Q: What does r²SCAN+D3(BJ) give for C2H9N4O4P [Cc]?
A: The V/N is 8.8 Å^3/atom.
As measured, it has a volume of 9.31 Å³/atom (293 K, diffraction).